Simulation summary

With PBEsol, we obtain for Fr2AgCl6 (space group Fm-3m) (at 1.5 GPa) an average volume per atom of 27.1 A^3/atom.

With r2SCAN, we obtain for V$_{5}$Ir (space group Cmmm, no. 65) ((100)-plane biaxial strain: +3%) an average volume per atom of 13.6 A^3/atom.

With SevenNet-0 (machine-learned potential), we obtain for KSrGeO$_{3}$F (space group P$\bar{6}$m2, no. 187) an average volume per atom of 20.0 A^3/atom.

Calculations on calcium stannate (space group I4/mcm, no. 140) with r2SCAN yield an average volume per atom of 12.6 A^3/atom. In experiments on CaSnO3 (Pm-3m), the volume is 10.97 Å³/atom (diffraction).

With r2SCAN, we obtain for LiCu$_{8}$ (space group I4/mmm, no. 139) an average volume per atom of 11.5 A^3/atom.

With PET-MAD-S 1.6+D3(BJ) (machine-learned potential), we obtain for nitrogen (space group R$\bar{3}$c, no. 167) an average volume per atom of 21.2 A^3/atom.

With r2SCAN, we obtain for HgGeBi$_{2}$ (space group I$\bar{4}$2d, no. 122) an average volume per atom of 35.1 A^3/atom.

Calculations on LaAuCuGa$_{2}$ (space group P4/nmm, no. 129) ((001)-plane biaxial strain: +1%) with r2SCAN yield an average volume per atom of 19.6 A^3/atom.

Calculations on C$_{3}$H$_{7}$PO$_{2}$ (space group P$\bar{1}$, no. 2) (P = 4 GPa) with rVV10 yield an average volume per atom of 8.2 A^3/atom.

Calculations on Am (space group I4/mmm) with LDA yield an average volume per atom of 21.6 A^3/atom. Experimentally, Am (Fm-3m) has a volume of 29.30 Å³/atom (diffraction).

With PET-MAD-S 1.6 (machine-learned potential), we obtain for YNbGe (space group I4/mmm) an average volume per atom of 21.4 A^3/atom.

With MS-PBEl, we obtain for ordered ScSe$_{0.2}$S$_{0.8}$ (space group R$\bar{3}$m, no. 166) an average volume per atom of 18.6 A^3/atom.

With PBEsol, we obtain for Sr2ScIn3O8 (space group R-3m) an average volume per atom of 14.8 A^3/atom.

Calculations on TiSn$_{3}$S$_{6}$Se$_{2}$ (space group C2, no. 5) ((100)-plane biaxial strain: -0.8%) with PBEsol yield an average volume per atom of 22.9 A^3/atom.

With PBEsol, we obtain for MnFe$_{2}$PdNi$_{2}$ (space group Pmmm, no. 47) (P = 3 GPa) an average volume per atom of 11.5 A^3/atom.

Calculations on Os$_{2}$PO$_{5}$ (space group I4$_{1}$/amd, no. 141) with rSCAN yield an average volume per atom of 11.7 A^3/atom.

Calculations on vacancy-ordered double perovskite cesium tellurium bromide with r²SCAN+SOC yield an average volume per atom of 37.7 A^3/atom. In the lab, it shows a volume of 35.71 Å³/atom (diffraction).

With r2SCAN, we obtain for CdO (space group Fm-3m) (-1.6% biaxial strain in the (001) plane) an average volume per atom of 13.0 A^3/atom. In experiments on unstrained CdO (Fm-3m), the volume is 12.94 Å³/atom (diffraction).

Calculations on Nb$_{2}$Ta$_{2}$S$_{5}$Se$_{3}$ (space group P3m1, no. 156) (P = 3 GPa) with rev-vdW-DF2 yield an average volume per atom of 18.9 A^3/atom.

With r²SCAN+rVV10, we obtain for ordered Ge$_{1.5}$Si$_{1.5}$C$_{2}$ (space group R3m, no. 160) an average volume per atom of 13.1 A^3/atom.

With r2SCAN, we obtain for AgLi$_{2}$IrH$_{6}$ (space group P$\bar{3}$m1, no. 164) ((0001)-plane biaxial strain: -1%) an average volume per atom of 10.4 A^3/atom.

With PBEsol, we obtain for Ni$_{2}$CoCuIn$_{2}$ (space group P3m1, no. 156) ((0001)-plane biaxial strain: +1.5%) an average volume per atom of 13.7 A^3/atom.

With MACE-MPA-0 (machine-learned potential), we obtain for Cu$_{2}$CdSiS$_{2}$Se$_{2}$ (space group Fmm2, no. 42) an average volume per atom of 21.4 A^3/atom.

With PET-OMAD-S (machine-learned potential), we obtain for Pb$_{7}$Bi$_{2}$ (space group P$\bar{3}$1m, no. 162) ((0001)-plane biaxial strain: -0.8%) an average volume per atom of 29.9 A^3/atom.

With PBE+U, we obtain for Ba$_{4}$FeRe$_{2}$O$_{12}$ (space group C2/m, no. 12) an average volume per atom of 14.3 A^3/atom.

Calculations on Ga$_{5}$Te$_{6}$ (space group C2/m, no. 12) with HSE12s yield an average volume per atom of 26.1 A^3/atom.

With PBEsol, we obtain for Mn$_{5}$B$_{2}$Ga (space group I4/mcm, no. 140) an average volume per atom of 9.9 A^3/atom.

Calculations on Pb$_{2}$YSbO$_{6}$ (space group Fm$\bar{3}$m, no. 225) with PBEsol yield an average volume per atom of 14.4 A^3/atom. Experiment gives Pb2YSbO6 (C2/c) a volume of 14.33 Å³/atom (300 K, diffraction).

With PBEsol, we obtain for V$_{2}$GaC (space group P6$_{3}$/mmc, no. 194) ((10$\bar{1}$0)-plane biaxial strain: +1.2%) an average volume per atom of 11.8 A^3/atom.

Calculations on Cu$_{3}$As$_{2}$O$_{8}$ (space group P$\bar{1}$, no. 2) (uniaxial [100] strain of -1.5%) with r2SCAN (remark: not the ground state) yield an average volume per atom of 11.8 A^3/atom. Experiment gives unstrained Cu3As2O8 (P21/c) a volume of 11.85 Å³/atom (diffraction).

Calculations on InSiTe3 (space group P-31m) (+0.5% biaxial strain in the (0001) plane) with r²SCAN+D3(BJ) yield an average volume per atom of 31.5 A^3/atom.

Calculations on TaCr$_{2}$C$_{2}$ (space group R$\bar{3}$m, no. 166) with MACE-MPA-0 (machine-learned potential) yield an average volume per atom of 10.3 A^3/atom.